Calculated properties

DFT-r2SCAN predicts that PbSn5Te6 (space group C2/m, #12) (remark: doubtful: the k-mesh, or the interpolation on it, may be too coarse) has a lattice parameter a of 7.844 Å, a b-axis length of 13.57 Å and a lattice constant c of 7.892 Å.
DFT-r2SCAN predicts that NbWTi2O8 (space group Cmm2) has a lattice parameter a of 6.667 Å, a b-axis length of 6.737 Å and a lattice constant c of 5.883 Å.
r2SCAN+D3(BJ) predicts that substitutional In on the Al site (InAl) in Al2Te5 (space group C2/m, #12) (1 in 10) has a lattice parameter a of 13.72 Å, a b-axis length of 4.178 Å, a lattice constant c of 9.969 Å, a mean distance between the dopant and its 4 nearest neighbours of 2.819 Å and a change in cell volume per atom of 0.806 %.
DFT-r2SCAN predicts that substitutional Au on the Ag site (AuAg) (site 3 of 3) in Ag5Cu2 (space group I4/mmm, #139) (1 in 25) has a lattice parameter a of 2.879 Å, a lattice constant c of 26.37 Å, a mean distance between the dopant and its 12 nearest neighbours of 2.899 Å and a change in cell volume per atom of 0.013 %.
DFT-r2SCAN predicts that Ti2WRu (space group P4/mmm, #123) has a lattice parameter a of 3.092 Å and a lattice constant c of 6.332 Å.
DFT-r2SCAN gives CaYAu2Ga4 (space group Amm2, #38) a lattice parameter a of 6.649 Å, a b-axis length of 4.496 Å and a lattice constant c of 10.28 Å.
DFT-r2SCAN gives TiTa6W5 (space group Immm, #71) a lattice parameter a of 4.560 Å, a b-axis length of 6.470 Å, a lattice constant c of 13.74 Å, a mass density of 16.82 g/cm^3, a mean nearest-neighbor separation of 2.783 Å and a minimum distance between any two atoms of 2.777 Å.
DFT-HSE06 gives Cd2Si2P3As (space group C2, #5) a lattice parameter a of 12.01 Å, a b-axis length of 5.729 Å, a lattice constant c of 5.769 Å and a β (conventional cell) of 118.1 °.
DFT-PBEsol gives substitutional Ni on the Ga site (NiGa) in D03 Fe3Ga (25% Ni) a lattice parameter a of 5.663 Å, a mean distance between the dopant and its 8 nearest neighbours of 2.418 Å and a change in cell volume per atom of -0.182 %.
DFT-r2SCAN predicts that Hf substituting for Ca in CaTiNbIr2 (space group I-4m2) (1 in 5) has a lattice parameter a of 4.345 Å, a lattice constant c of 10.47 Å, a mean distance between the dopant and its 16 nearest neighbours of 3.337 Å and a change in cell volume per atom of -1.244 %.
DFT-r2SCAN gives Cd substituting for Mg in CaMg4Sn3 (space group P4/mmm) (25% Cd) a lattice parameter a of 4.727 Å, a lattice constant c of 9.542 Å, a mean distance between the dopant and its 4 nearest neighbours of 2.912 Å and a change in cell volume per atom of 0.375 %.
DFT-r2SCAN predicts that substitutional Li on the Si site (LiSi) in Co3Si (space group P6_3/mmc, #194) (16.7% Li) (remark: doubtful: the cells may be in different spin or electronic states, so their differences needn't come from the stated change) has a lattice parameter a of 4.927 Å, a lattice constant c of 4.045 Å, a mean distance between the dopant and its 12 nearest neighbours of 2.461 Å and a change in cell volume per atom of 4.961 %.
DFT-PBEsol predicts that Ta substituting for Nb (next to 12 Co, 1 Nb and 3 Pt) in Nb3Co8Pt (space group P3m1) (1 in 9) (remark: not the ground state) has a lattice parameter a of 4.670 Å, a lattice constant c of 7.652 Å, a mean distance between the dopant and its 16 nearest neighbours of 2.766 Å and a change in cell volume per atom of -0.024 %.
DFT-r2SCAN gives ordered Zr0.8Ti0.2C (space group I4/mmm, #139) a lattice parameter a of 3.293 Å, a lattice constant c of 23.16 Å, a mass density of 6.254 g/cm^3, a mean nearest-neighbor separation of 2.266 Å and a minimum distance between any two atoms of 2.212 Å.
rev-vdW-DF2 gives HfTiTe3Se (space group P1, #1) a lattice parameter a of 3.779 Å, a b-axis length of 6.555 Å, a lattice constant c of 7.648 Å, a mass density of 6.983 g/cm^3, a mean nearest-neighbor separation of 2.699 Å and an average distance from Te to its 3 nearest neighbors of 2.837 Å.
DFT-HSE06 gives substitutional S on the O site (SO) (4-fold site) in LuTaO4 (space group P2/c, #13) (1 in 16) a lattice parameter a of 5.054 Å, a b-axis length of 5.862 Å, a lattice constant c of 5.314 Å, an average nearest-neighbor distance at the doped site of 2.384 Å and a change in cell volume per atom of 5.481 %.
DFT-PBEsol predicts that EuRhSi3 (space group I4mm, #107) has a lattice parameter a of 4.163 Å and a lattice constant c of 9.817 Å.
DFT-r2SCAN gives substitutional Si on the N site (SiN) in Sr3NBi (space group Pm-3m, #221) (1 in 7) a lattice parameter a of 5.314 Å, a mean distance between the dopant and its 6 nearest neighbours of 2.890 Å and a change in cell volume per atom of 5.328 %.
DFT-PBEsol predicts that NdTlS2 (space group R-3m, #166) (remark: doubtful: the cells may be in different spin or electronic states, so their differences needn't come from the stated change) has a lattice parameter a of 4.093 Å and a lattice constant c of 21.78 Å. When NdTlS2 (R-3m) is measured, a = 4.129, c = 22.22 Å (diffraction).
DFT-r2SCAN gives substitutional Fe on the Ni site (FeNi) (next to 3 Ge and 3 Si) in Pt4Ni4Ge5Si3 (space group Cm, #8) (1 in 8) a lattice parameter a of 10.83 Å, a b-axis length of 7.097 Å, a lattice constant c of 5.988 Å, a mean distance between the dopant and its 6 nearest neighbours of 2.348 Å and a change in cell volume per atom of -0.460 %.
DFT-r2SCAN gives Pd substituting for Pt in Ti2Pt3Cu3 (space group R32) (1 in 12) a lattice parameter a of 7.021 Å, a lattice constant c of 8.017 Å, a mean distance between the dopant and its 12 nearest neighbours of 2.728 Å and a change in cell volume per atom of -0.275 %.
r2SCAN+rVV10 gives Hf substituting for Zr in ZrMo2O8 (space group C2/m) (1 in 4) (remark: doubtful: the cells may differ in a second way, such as a distortion that only some of them made, so their differences needn't come from the stated change) a lattice parameter a of 10.24 Å, a b-axis length of 5.856 Å, a lattice constant c of 5.634 Å and a change in cell volume per atom of 7.559 %.
DFT-r2SCAN predicts that Rb2ZnGe (space group Cmcm, #63) has a lattice parameter a of 10.96 Å, a b-axis length of 7.900 Å and a lattice constant c of 6.398 Å.
DFT-r2SCAN predicts that In substituting for Si in Nb5Si3 (space group P63/mcm) (1 in 12) has a lattice parameter a of 7.586 Å, a lattice constant c of 5.274 Å, a mean distance between the dopant and its 11 nearest neighbours of 2.893 Å and a change in cell volume per atom of 1.760 %.
DFT-r2SCAN predicts that rhombohedral perovskite LaAlO3 has a lattice parameter a of 5.368 Å and a lattice constant c of 13.11 Å. In the lab, it shows a = 3.788 Å (pseudocubic, single crystal, pseudocubic cell).
DFT-r2SCAN gives substitutional Ni on the Li site (NiLi) in ferroelectric LiTaO3 (space group R3c, #161) (1 in 8) a lattice parameter a of 5.143 Å, a lattice constant c of 13.85 Å, a mean distance between the dopant and its 6 nearest neighbours of 2.117 Å and a change in cell volume per atom of 0.594 %.
DFT-r2SCAN predicts that substitutional Cu on the Pd site (CuPd) (site 3 of 4) in HfPd9Zn2 (space group P4/mmm, #123) (1 in 18) has a lattice parameter a of 3.959 Å, a lattice constant c of 11.37 Å, a mean distance between the dopant and its 12 nearest neighbours of 2.708 Å and a change in cell volume per atom of -0.929 %.
DFT-r2SCAN predicts that Pd4Cu5 (space group I4/mmm) has a lattice parameter a of 8.059 Å, a lattice constant c of 3.641 Å, a mass density of 10.44 g/cm^3, a mean nearest-neighbor separation of 2.601 Å and a minimum distance between any two atoms of 2.572 Å.
DFT-r2SCAN gives CuGa3Al2O8 (space group Imm2, #44) a lattice parameter a of 5.717 Å, a b-axis length of 5.879 Å and a lattice constant c of 8.181 Å.
DFT-r2SCAN predicts that substitutional As on the Ge site (AsGe) (site 1 of 3) in La2Ni3PtGe4 (space group C222, #21) (1 in 12) has a lattice parameter a of 5.993 Å, a b-axis length of 5.988 Å, a lattice constant c of 9.818 Å, a mean distance between the dopant and its 4 nearest neighbours of 2.394 Å and a change in cell volume per atom of 0.116 %.
DFT-r2SCAN predicts that substitutional Si on the Ge site (SiGe) in a sheet of TaGeTe4 (1 in 6) has a lattice parameter a of 3.850 Å, a b-axis length of 10.91 Å, a thickness t measured between outermost atomic centres of 7.298 Å, a mean distance between the dopant and its 4 nearest neighbours of 2.667 Å and a change in the in-plane area per atom of -0.270 %.
DFT-r2SCAN gives Mg substituting for Li in LiMnO4 (space group Cmcm) (1 in 8) a lattice parameter a of 5.458 Å, a b-axis length of 8.274 Å, a lattice constant c of 6.304 Å, a mean distance between the dopant and its 6 nearest neighbours of 2.072 Å and a change in cell volume per atom of -0.195 %.